When CoNi3Pd2 (P3m1) is calculated with HSE06, the volume is 13.2 Å3/atom.
We ran HSE03 on Rh2Ni3 (Immm) (-0.5% biaxial strain in the (100) plane) and found that its volume is 12.5 Å3/atom.
When Ta5Pt2 (I4/mmm) is calculated with r²SCAN+rVV10, the volume is 17.1 Å3/atom.
In the lab, unstrained Ni3Ta (I4/mmm) shows a volume of 12.26 Å³/atom (diffraction). We ran r²SCAN+SOC on TiAl3-type Ni3Ta (+1.2% biaxial strain in the (100) plane) and found that its volume is 12.1 Å3/atom.
When RbCsH2Br4 (I422, #97) is calculated with PBEsol, the volume is 31.9 Å3/atom.
We ran rVV10 on La2IBr5 (Cm) and found that its volume is 33.0 Å3/atom.
When SnSc2GeO7 (Cm, #8) is calculated with PBEsol, the volume is 13.3 Å3/atom.
When AuCoSr2P2 (P-6m2, #187) is calculated with HISS (remark: doubtful), the volume is 22.4 Å3/atom.
When SrB2PtO6 (R-3) (at 6 GPa) is calculated with r²SCAN, the volume is 11.0 Å3/atom.
We ran PET-OMat-S (machine-learned potential) on Bi3GaHf2 (P-4m2, #115) and found that its volume is 24.7 Å3/atom.
When AgIn3Au2 (P-4m2, #115) is calculated with LDA, the volume is 21.7 Å3/atom.
Experiment gives AlNaH4 (I41/a) a volume of 11.92 Å³/atom (diffraction). We ran r²SCAN+D3(BJ)-ATM on AlNaH4 (Cmcm, #63) and found that its volume is 12.7 Å3/atom.
In experiments on MgTe (P63mc) at ambient pressure, the volume is 33.00 Å³/atom (diffraction). We ran PET-MAD-S 1.6+D3(BJ) (machine-learned potential) on wurtzite MgTe (at 3 GPa) and found that its volume is 30.8 Å3/atom.
We ran r²SCAN on PtBaTe (P6_3/mmc, #194) and found that its volume is 29.2 Å3/atom.
Measurements on SiC (R3m) at ambient pressure find a volume of 10.36 Å³/atom (diffraction). When SiC (Imm2) (at 5 GPa) is calculated with GFN1-xTB (tight binding), the volume is 11.3 Å3/atom.
When Cu2Mo (P4/mmm, #123) is calculated with r²SCAN+SOC, the volume is 17.1 Å3/atom.
We ran r²SCAN on Bi4CaSr3K2Rb2 (Fmm2, #42) and found that its volume is 46.0 Å3/atom.
We ran LDA on GaAl2P3 (I-4m2) and found that its volume is 20.2 Å3/atom.
We ran r²SCAN on Zn3Cd3SeTe5 (P3m1, #156) (at 2 GPa) and found that its volume is 29.6 Å3/atom.
When InTi4SiN2 (P-6m2, #187) is calculated with r²SCAN, the volume is 13.3 Å3/atom.
When Hg3NI3 (Pm) is calculated with SOGGA, the volume is 29.8 Å3/atom.
When Rh2As (Fm-3m) is calculated with GAM, the volume is 15.6 Å3/atom.
When α-NaFeO2-type HfSrN2 (-2% biaxial strain in the (0001) plane) is calculated with r²SCAN, the volume is 13.8 Å3/atom.
We ran r²SCAN+D3(BJ) on LiO8 (Cm) (at 3 GPa) and found that its volume is 9.4 Å3/atom.
We ran r²SCAN on AlIn2As3 (Imm2, #44) and found that its volume is 26.4 Å3/atom.
As measured, unstrained CuSrSeF (P4/nmm) has a volume of 18.25 Å³/atom (diffraction). When CuSrSeF (P4/nmm, #129) (-1% uniaxial strain along [110]) is calculated with r²SCAN, the volume is 18.1 Å3/atom.
We ran SevenNet-l3i5 (machine-learned potential) on AgK5O2S (P4/mmm, #123) and found that its volume is 28.5 Å3/atom.
We ran SOGGA on CuTa3 (P4/mmm, #123) and found that its volume is 16.1 Å3/atom.
When Co4CuFeSc2C2 (I4/mmm, #139) is calculated with HSE06, the volume is 10.9 Å3/atom.
Experiment gives unstrained AgPt3 (Pm-3m) a volume of 14.83 Å³/atom (diffraction). We ran LAK on L1₂-ordered AgPt3 (+2% uniaxial strain along [110]) and found that its volume is 16.7 Å3/atom.
As measured, AlCu (C2/m) has a volume of 14.03 Å³/atom (diffraction). We ran r²SCAN on AlCu (P6/mmm, #191) and found that its volume is 14.9 Å3/atom.
When MgTiAuLi (F-43m) is calculated with rVV10, the volume is 16.7 Å3/atom.